Computed values

β-divanadium pentoxide by DFT-LDA => volume 10.8 Å³ per atom [measured: V2O5 (Pmmn): volume = 12.80 Å³/atom (292 K, diffraction)]
MgHgZn₂S₄ (R3m, rhombohedral) by PET-OMat-S (machine-learned potential) => volume 22.5 Å³ per atom
PbMg4SeTe4 (I4/mmm), at 2 GPa by DFT (PBEsol) => volume 25.4 Å³ per atom
PdIn (P6₃/mmc, hexagonal) by SCAN+rVV10 => volume 19.9 Å³ per atom
RhSn2 (I4/mcm) by vdW-DF-cx => volume 19.9 Å³ per atom [measured: volume = 19.37 Å³/atom (diffraction)]
orthorhombic silicon(IV) sulfide by DFT-LDA (remark: doubtful: it relaxed to a cell whose proportions differ from the given one's by over 8%) => volume 22.3 Å³ per atom [measured: volume = 24.65 Å³/atom (diffraction)]
cubic Laves phase TaCr₂ by LAK => volume 14.1 Å³ per atom [measured: TaCr2 (P63/mmc): volume = 14.11 Å³/atom (diffraction)]
YRu₂Ga₂B (P4/mmm, tetragonal) by MS2 => volume 15.4 Å³ per atom
GaAlBAs₃ (P3m1, trigonal), at 10 GPa by r²SCAN+D3(BJ) => volume 17.9 Å³ per atom
K₂ThBr₆ (P3̄1m, trigonal), +2% strain applied along the [112̄0] axis by HSE06+D3(BJ) => volume 37.9 Å³ per atom
BaCoPtP₂ (I4̄m2, tetragonal) by SevenNet-l3i5 (machine-learned potential) => volume 19.8 Å³ per atom
Lu₂AsBi (R3̄m, rhombohedral), biaxial ε∥ = +2.4%, (0001) plane by HISS => volume 27.1 Å³ per atom
NiIn₂ (I4/mcm, tetragonal) by DFT (PBEsol) => volume 18.1 Å³ per atom
C11b Cr₂Al, +2% strain applied along the [100] axis by BEEF-vdW => volume 12.7 Å³ per atom
HfTiSe2Te2 (P-3m1), +1% uniaxial strain along [11-20] by r²SCAN+D3(BJ) => volume 26.0 Å³ per atom
Rh₂In₂Sn (P3̄m1, trigonal), biaxial ε∥ = -3%, (0001) plane by mBEEF => volume 18.3 Å³ per atom